At the MACE-MPA-0 (machine-learned potential) level, anatase-type SnO2 (space group I41/amd) shows a cell volume per atom of 14.1 Å³/atom. Experiment gives SnO2 (P42/mnm) a volume of 11.91 Å³/atom (diffraction).
According to PBE+D3(BJ), Hf2ZrSSe5 (space group P3m1) (+1.6% biaxial strain in the (0001) plane, other dimensions held) (remark: without LO-TO splitting) has a highest phonon wavenumber at q = 0 (without LO–TO splitting) of 302 cm^-1.
At the GGA-PBEsol level, In$_{5}$PAs$_{4}$ (space group Cm) shows a cell volume per atom of 27.6 Å³/atom.
According to WC, NiFeMn (space group P3m1) (under +3.6% shear between [0001] and [1$\bar{1}$00]) has a D(E) averaged from about 0.2 eV below to about 0.2 eV above E$_{F}$ of 1.278 states/eV per atom and an average Fermi velocity of 2.795 10⁵ m/s.
According to GGA-PBE, cubic CsSnI3 (space group Pm-3m) (-0.8% biaxial strain in the (111) plane) has a computed E$_{gap}$ of 0.47 eV.
According to GGA-PBE, AlInN$_{2}$ (space group P3m1) (biaxially strained by +1% in the (0001) plane) has a unit-cell parameter a of 3.370 angstrom, a lattice parameter c of 5.477 angstrom, a mass density of 5.234 g/cm^3, a nearest-neighbor distance averaged over all atoms of 1.976 angstrom, a shortest bond length from N to its first coordination sphere of 1.881 angstrom and a maximum first-shell bond length around nitrogen of 2.209 angstrom.
At the GGA-PBEsol level, Ta$_{2}$ZrC$_{3}$ (space group P$\bar{3}$m1) (biaxially strained by +2.4% in the (0001) plane) shows a cell volume per atom of 11.8 Å³/atom.
At the LDA level, PbGeO$_{2}$ (space group P4/nmm) shows a cell volume per atom of 16.5 Å³/atom.
According to MACE-MPA-0 (machine-learned potential), Zn$_{3}$Hg$_{3}$S$_{5}$Se (space group P3m1) has a formation energy per atom of -0.43 eV atom⁻¹.
According to optB88-vdW, In2GaAlO6 (space group Cm, monoclinic) (+2.25% [100]/[010] shear strain) has a strain-induced change in total energy of 0.882 meV atom⁻¹ and a shear stress component of 1.048 GPa.
At the Stillinger-Weber (force field) level, GaN (-2% axial strain in the [0001] direction) shows a cell volume per atom of 11.4 Å³/atom. When unstrained GaN (P63mc) is measured, the volume is 11.52 Å³/atom (diffraction).
According to GGA-PBE, Sc$_{2}$RbCsSe$_{4}$ (space group C2/m) ([001] axis strained by -1.5%, remaining dimensions unchanged) has a nearest-neighbor distance averaged over all atoms of 2.922 angstrom, a shortest bond length from Se to its first coordination sphere of 2.738 angstrom and a maximum first-shell bond length around selenium of 2.775 angstrom.
According to rev-vdW-DF2, GeSc$_{2}$Te$_{4}$ (space group R$\bar{3}$m) has an electron effective mass of 1.25 m_e.
At the GGA-PBEsol level, Te-I (biaxially strained by -0.5% in the (0001) plane) shows a lowest optical phonon frequency at Γ (imaginary shown as negative) of 81.69 cm^-1.
According to GLLB-SC, ZnTe (ε$_{biax}$ = +1.5% in the (110) plane, all other strains zero) has a computed E$_{gap}$ of 1.84 eV. Measurements on unstrained ZnTe (F-43m) find a band gap of 2.26 eV.
According to GGA-PBE, Sn$_{4}$S$_{5}$Se$_{3}$ (space group R3m) (remark: doubtful) has a reciprocal of the direction-averaged inverse hole effective mass of 1.178 m_e.
According to GGA-PBE, MgNi3B2 (space group P6422) has a magnetic moment per atom of 0.00 μ_B/atom.
According to GGA-PBE, Sn$_{3}$CoHf$_{5}$ (space group P6$_{3}$/mcm) has a cell volume per atom of 20.6 Å³/atom.
According to MS2, HfZr2SiO8 (space group C2/m) has an electron effective mass of 0.72 m_e.
At the GGA-PBEsol level, TaScSr$_{2}$O$_{6}$ (space group Amm2) (under +5.4% shear between [001] and [100]) (remark: doubtful: the cell may not be fully relaxed) shows a computed direct gap E$_{g}$,dir of 1.415 eV.
At the GGA-PBEsol level, NbNa$_{3}$O$_{8}$ (space group I$\bar{4}$2m) shows an electron effective mass of 2.19 m_e.
According to r²SCAN, Mg$_{5}$S$_{4}$Te (space group I$\bar{4}$m2) has a reciprocal of the direction-averaged inverse hole effective mass of 0.627 m_e.
At the GGA-PBE level, a sheet of BiPS3 shows an ionization potential (IP) of 5.94 eV.
According to GGA-PBEsol, ZrGeSi4N8 (space group Pm) has an electron effective mass of 0.72 m_e.